compound & space group & case & theory & remark & result & measured \\
\hline
YTiSi & F-43m & double counting: fixed, bands: r2scan, kelvin: 600 & r²SCAN+DMFT at 600 K with a fixed double counting, paramagnetic & - & equal-time local moment from DMFT 1.874 μ_B & - \\
Sr2YCu2GaO7 & Ima2 & - & PBEsol+DMFT at 600 K, paramagnetic & - & equal-time local moment from DMFT 0.914 μ_B; DMFT local moment m_loc on long timescales 0.77 μ_B & - \\
cubic Ti4Mn3CaO12 & No. 204 & - & PBEsol+DMFT at 600 K, paramagnetic & - & equal-time local moment from DMFT 4.805 μ_B; DMFT local moment m_loc on long timescales 4.78 μ_B; DMFT spectral gap in the paramagnetic state 1.5 eV & - \\
Ru2Hg2O7 pyrochlore & - & - & PBEsol+DMFT at 600 K, paramagnetic & - & equal-time local moment from DMFT 2.273 μ_B; DMFT local moment m_loc on long timescales 1.76 μ_B; DMFT spectral gap in the paramagnetic state 0.0 eV & - \\
tetragonal Cu2Sr5O8 & No. 139 & - & r²SCAN+DMFT at 600 K, paramagnetic & - & equal-time local moment from DMFT 0.787 μ_B; DMFT local moment m_loc on long timescales 0.01 μ_B; DMFT spectral gap in the paramagnetic state 1.9 eV & - \\
tetragonal Mo3Ba4O10 & No. 139 & - & r²SCAN+DMFT at 600 K, paramagnetic & - & equal-time local moment from DMFT 1.82 μ_B; DMFT local moment m_loc on long timescales 0.65 μ_B; DMFT spectral gap in the paramagnetic state 0.0 eV & - \\
tetragonal Mn2NdSr2O7 & No. 139 & - & r²SCAN+DMFT at 600 K, paramagnetic & 4f moments left out; 4f levels left out & equal-time local moment from DMFT 3.138 μ_B; DMFT local moment m_loc on long timescales 2.92 μ_B; DMFT spectral gap in the paramagnetic state 0.0 eV & - \\
tetragonal Ru3CoEu2Ge4 & No. 115 & - & PBEsol+DMFT at 600 K with a fixed double counting and no 4f levels on divalent Eu & - & equal-time local moment from DMFT 1.449 μ_B; DMFT local moment m_loc on long timescales 0.12 μ_B & - \\
Ca3Mn2O7 & I4/mmm & - & r²SCAN+DMFT at 600 K, paramagnetic & - & equal-time local moment from DMFT 3.053 μ_B; DMFT local moment m_loc on long timescales 2.85 μ_B; DMFT spectral gap in the paramagnetic state 2.1 eV & Ca3Mn2O7 (Cmc21): band gap = 1.29 eV (polycrystal, 295 K, diffuse reflectance) \\
orthorhombic nickel chromate & No. 63 & - & PBEsol+DMFT at 600 K, paramagnetic & - & equal-time local moment from DMFT 1.851 μ_B; DMFT local moment m_loc on long timescales 1.77 μ_B; DMFT spectral gap in the paramagnetic state 1.8 eV & - \\